- CdCr2SeS3 [Imm2]: r2SCAN meta-GGA atomic volume 20.2 Å³/atom
- Sc3OsC4 [Immm]: r2SCAN meta-GGA atomic volume 11.5 Å³/atom; vs expt.: volume 11.51 Å³/atom (293 K, diffraction)
- Fe₃Al₂Si₄ [Cmcm]: r2SCAN meta-GGA atomic volume 12.2 Å³/atom; vs expt.: volume 12.81 Å³/atom (293 K, diffraction)
- Ga₃VO₇ [R3m]: r2SCAN+U atomic volume 11.9 Å³/atom